Computed values

Formula  Symmetry  System  observed  Functional  Remark  Result
PdZrF6  R-3  -  -  PBEsol+SOC  -  electronic density of states near the Fermi level (within about 0.2 eV) 1.037 states/eV per atom
Sr2LuInTe4  P2/m  using the Sr2LaInTe4 cell parameters  -  PET-OMat-S (machine-learned potential)  -  polycrystalline shear modulus in the Voigt-Reuss-Hill approximation 17.55 GPa; VRH Young's modulus 42.85 GPa; VRH Poisson's ratio 0.220; polycrystalline P-wave velocity 3.009 km s⁻¹; shear sound speed (polycrystalline) 1.802 km s⁻¹; Debye temperature ΘD from the average sound velocity 177.4 K
CrSi2  P4/mmm  -  CrSi2 (P6222): bulk modulus = 172 GPa (single crystal)  PBEsol  not the ground state  bulk modulus K 160 GPa
FeCo3Ag  Cmcm  -  -  EAM (force field)  -  volume per atom 12.7 Å³ per atom
Pt5S3Se6Te  P3m1  +2.25% biaxial strain in the (0001) plane, other dimensions held  -  HSE06+D3(BJ)  -  electronic density of states near the Fermi level (within about 0.4 eV) 0.199 states/eV per atom
SrMnO3  R-3c  FM state  -  HSE06  -  net spin moment 0.60 Bohr magnetons per atom
MgHg2ZnTe4  R3m  R3m-ordered, unlike-pair fraction 10%  -  PET-MAD-S 1.6+D3(BJ) (machine-learned potential)  -  volume per atom 32.6 Å³ per atom
TaNb3C2N2  P3m1  -  -  MACE-MPA-0 (machine-learned potential)  -  volume per atom 11.3 Å³ per atom
TaCo2Al5  I4/mmm  -  -  PET-OMat-S (machine-learned potential)  -  polycrystalline shear modulus in the Voigt-Reuss-Hill approximation 93.36 GPa; VRH Young's modulus 229.4 GPa; C11 259.1 GPa; C12 81.44 GPa; C13 91.82 GPa; C33 220.2 GPa
ZrCrP  Pnma  -  -  HSE06  -  E_form -1.03 eV per atom
NbSn2Te6  C2/m  -  -  TM  doubtful: it includes the strain energy of another functional's geometry  E_form -0.25 eV per atom
Co3Ni7  C2/m  -  -  OFR2  doubtful: it includes the strain energy of another functional's geometry  E_form 0.00 eV per atom